Pb6S5Se (C2/m)
functional: DFT-PBEsol
E_form: -0.55 eV atom⁻¹

MnP-type NiSi(100) slab (Pnma), d_slab = 7.6 Å
functional: DFT-PBE
work function φ: 4.64 eV
experiment: NiSi (Pnma): work function = 4.84 eV

FeNiSi₄(112̄0) slab (R3̄m), d_slab = 7.6 Å
functional: DFT-PBEsol
remark: doubtful
D(E) averaged from about 0.2 eV below to about 0.2 eV above EF: 0.688 states/eV per atom

ordered Mg₀.₅Zn₀.₅O(112̄0) slab (P3m1), d_slab = 9.8 Å
functional: DFT-r2SCAN
remark: doubtful: it includes the strain energy of another functional's geometry
surface energy per unit area: 1.36 J m⁻²

FeSi-type RuSi (P213), Ga substituting for Si, 1 in 16
functional: rev-vdW-DF2
remark: doubtful: it includes the strain energy of another functional's geometry
substitutional energy: 0.69 eV

MgSiO3 (C2/m)
functional: revPBE+D3(BJ)
remark: doubtful
harmonic mean of the directional hole effective masses: 7.811 m₀

Li4GeS2O2 (Cmcm)
functional: HSE06@PBE
calculated electronic band gap: 3.00 eV

ordered Nb₀.₅Ta₀.₅C(110) slab (P4/mmm), d_slab = 6.7 Å
functional: DFT-PBE
surface energy per unit area: 1.51 J m⁻²

Li₂SnN₂(112̄0) slab (P3̄m1), d_slab = 9.8 Å
functional: rVV10
calculated electronic band gap: 0.77 eV

α-cristobalite SiO₂(001) slab (P4₁2₁2), d_slab = 15.8 Å
functional: MACE-MPA-0+D3(BJ) (machine-learned potential)
surface energy per unit area: 2.08 J m⁻²
experiment: SiO2 (amorphous): mean surface energy = 0.259 J/m² (296 K, surface in air, HF solution calorimetry)

In₃GaN₂As₂ (Cmm2)
functional: DFT-PBE
a-axis lattice constant: 7.573 angstrom
b lattice parameter: 7.863 angstrom
c lattice constant: 5.554 angstrom
crystallographic density Dx: 5.946 g/cc
mean nearest-neighbour distance: 2.236 angstrom
mean interatomic distance between indium and its 2 nearest neighbouring atoms: 2.280 angstrom

AlBAs₂(110) slab (C2/m), d_slab = 3.5 Å
functional: DFT-PBE
ionisation energy: 4.85 eV

BeSO4 (I-4), neutral O vacancy, 30-atom cell
functional: AM05
calculated widest DOS gap near the Fermi level EF: 5.673 eV
calculated HOMO-LUMO gap: 5.673 eV

NiAs-type PtSb(101̄0) slab, d_slab = 7.3 Å
functional: WC
calculated electronic band gap: 0.00 eV
experiment: bulk PtSb (B8_1, P63/mmc): band gap = 0 eV (a metal, no gap)

ordered Sn₀.₅Ge₀.₅ (R3̄m)
functional: MACE-MPA-0 (machine-learned potential)
mean atomic volume: 28.9 Å^3/atom

Ta₅VC₆(100) slab (C2/m), d_slab = 13.2 Å
functional: DFT (LDA)
D(E) averaged from about 0.2 eV below to about 0.2 eV above EF: 0.317 states/eV per atom

wurtzite BN(112̄0) slab, d_slab = 5.1 Å
functional: GLLB-SC
calculated minimum direct band gap: 6.774 eV
experiment: BN (hexagonal layered, P63/mmc): smallest direct gap = 6.36 eV (film, 300 K, photocurrent excitation spectroscopy)

KMgP (P4/nmm), strontium dopant on a potassium site (SrK), 1 out of 8
functional: DFT (LDA)
calculated widest DOS gap near the Fermi level EF: 1.518 eV
calculated HOMO-LUMO gap: 0.000 eV

Ge2SbAlTe5 (P3m1)
functional: rVV10
a-axis lattice constant: 4.252 angstrom
c lattice constant: 17.15 angstrom

AgAlSeS (I2₁2₁2₁)
functional: WC
remark: doubtful
harmonic mean of the directional hole effective masses: 0.514 m₀

BiSb₃Se₂Te₄ (Pm), atomically thin sheet, 1-layer
functional: HSE06@PBE
calculated minimum direct band gap: 1.384 eV

TiMoN₂(112̄0) slab (P6̄m2), d_slab = 5.7 Å
functional: DFT-PBE
work function φ: 3.93 eV

Zr₄WC₅ (R3̄m), neutral carbon vacancy (VC) (site 1 of 3), 30 atoms/cell
functional: DFT-PBE
D(E) averaged from about 0.4 eV below to about 0.4 eV above EF: 0.264 states/eV per atom

ordered AlP₀.₅Sb₀.₅(112̄0) slab (R3m), d_slab = 6.2 Å
functional: DFT (LDA)
remark: doubtful: it includes the strain energy of another functional's geometry
surface energy per unit area: 0.82 J m⁻²